Simulation summary

At the HSE level, Ni$_{9}$GeSb$_{2}$ (P4/mmm, tetragonal) (remark: without LO-TO splitting) shows a maximum zone-center phonon frequency (no LO-TO splitting) of 277 cm^-1.
According to SevenNet-0 (machine-learned potential), Ga4Al3P3As4 (Imm2) (remark: without LO-TO splitting) has a maximum zone-center phonon frequency (no LO-TO splitting) of 384 cm^-1.
According to GGA-PBEsol, Ba$_{2}$TlPCl$_{2}$ (P$\bar{6}$m2, hexagonal) (-2.25% uniaxial strain along [1-100], other dimensions held) (remark: without LO-TO splitting) has a maximum zone-center phonon frequency (no LO-TO splitting) of 255 cm^-1.
According to r2SCAN+D3(BJ), beta-InSe (+1% uniaxial strain along [0001]) (remark: without LO-TO splitting) has a maximum zone-center phonon frequency (no LO-TO splitting) of 228 cm^-1. Experiment gives unstrained InSe (P63/mmc) a highest zone-centre phonon of 226.7 cm⁻¹ (single crystal, Raman).